At the MACE-MPA-0 (machine-learned potential) level, In4Ga3AlN8 (P3m1) shows a lowest optical-branch frequency at the BZ center (negative for an imaginary mode) of 40.43 cm^-1. At the PBE+U level, BaEuGe4P4 (P42mc) shows a unit-cell edge length a of 7.601 Å and a lattice constant c of 8.467 Å. At the r2SCAN meta-GGA level, ScNiSb (F-43m) (fixed HoNiSb cell) shows a magnetic moment of 0.0 μB/atom. At the WC level, Ir5NiGe3Si3 (Imm2) (remark: doubtful: it includes the strain energy of another functional's geometry) shows a formation energy per atom of -0.2 eV/atom. According to SevenNet-0+D3(BJ) (machine-learned potential), InAlO3 (R3c) has a lowest optical-branch frequency at the BZ center (negative for an imaginary mode) of 139.7 cm^-1. According to DFT (PBEsol), cubic CsCdCl3 (Pm-3m) (+1.5% biaxial strain in the (001) plane) has a computed min. direct gap of 2.154 eV. When unstrained CsCdCl3 (P63/mmc) is measured, the optical gap is 4.75 eV (optical absorption). According to PBE+U, KNi2F6 (C2/c) has a magnetic moment of 0.0 μB/atom. According to DFT (PBE), CoNiAl2 (P4/mmm) has a D(E) averaged from about 0.2 eV below to about 0.2 eV above EF of 0.604 states/eV per atom and an average Fermi velocity of 3.575 10⁵ m/s.